Calculated properties

Crystal  Space group  System  Method  Remark  Result  experiment
Cd2AgZn  P4mm  on the lattice of Au2AgZn  r2SCAN+SOC  doubtful  mean carrier speed at the Fermi energy 12.62 10⁵ m/s  -
CdSn  Pm-3m, #221  -  HSE06  doubtful  mean carrier speed at the Fermi energy 13.99 10⁵ m/s  -
PtAu3  C2/m, #12  +2.4% (001) biaxial strain  SG4  -  mean carrier speed at the Fermi energy 7.663 10⁵ m/s; strain energy per atom 6.748 meV/atom; mean in-plane stress (negative in compression) 2.738 GPa  -
MoAgGa2  P4/mmm, #123  -  HSE06  doubtful  mean carrier speed at the Fermi energy 5.071 10⁵ m/s  -
Pd2AgSn  P4/mmm, #123  in the Au2AgSn lattice  SCAN  doubtful  mean carrier speed at the Fermi energy 7.173 10⁵ m/s  -
body-centered cubic vanadium  -  +0.75% [111] uniaxial strain  BLYP  -  mean carrier speed at the Fermi energy 3.720 10⁵ m/s; free-carrier plasma energy averaged over all directions 7.941 eV; intraband plasma frequency ωp (E ∥ ab) 7.933 eV; ħω_p,c 7.956 eV; ⟨ρλ⟩ (orientational average) 3.511 10⁻¹⁶ Ω m²; ab-plane ρ × λ 3.522 10⁻¹⁶ Ω m²  unstrained V (Im-3m): plasma energy 4.92 eV (from infrared Drude fit, optical), plasma energy 5.29 eV (from infrared Drude fit, optical), plasma energy 4.9 eV (295 K, Drude fit)
Nb3In  P4/mmm  -  PBEsol  doubtful  mean carrier speed at the Fermi energy 3.229 10⁵ m/s; ħω_p,c 3.312 eV  -
beta-zirconium monosilicide  -  -1.2% [010] uniaxial strain  HSE06  doubtful  mean carrier speed at the Fermi energy 5.577 10⁵ m/s  -
Eu2AgMg  Amm2  -  PBEsol  -  mean carrier speed at the Fermi energy 2.082 10⁵ m/s; degree of spin polarisation around EF 48.79 %; GH 11.93 GPa; Young's modulus E in the Hill approximation 31.11 GPa; highest spin moment of any atom 7.003 Bohr magnetons; νH 0.303  -
Ca2AuB  R3m, #160  in the Ca2IrB lattice  rSCAN  doubtful  mean carrier speed at the Fermi energy 4.222 10⁵ m/s  -
Sc2CuGa  P4/mmm, #123  -  rev-vdW-DF2  doubtful  mean carrier speed at the Fermi energy 2.787 10⁵ m/s  -
PtAgCu  I4mm, #107  -  SOGGA11  doubtful  mean carrier speed at the Fermi energy 7.761 10⁵ m/s  -
VZn  P21/m  on the lattice of VCu  optPBE-vdW  doubtful  mean carrier speed at the Fermi energy 2.673 10⁵ m/s  -
SnAs (tin arsenide)  P63/mmc, #194  -  HSE06  doubtful  mean carrier speed at the Fermi energy 12.79 10⁵ m/s  -
Sr2OsGa  R3m, #160  -  GAM  doubtful  mean carrier speed at the Fermi energy 3.057 10⁵ m/s  -
TiGe  P4/mmm, #123  -  OFR2  doubtful  mean carrier speed at the Fermi energy 3.924 10⁵ m/s  -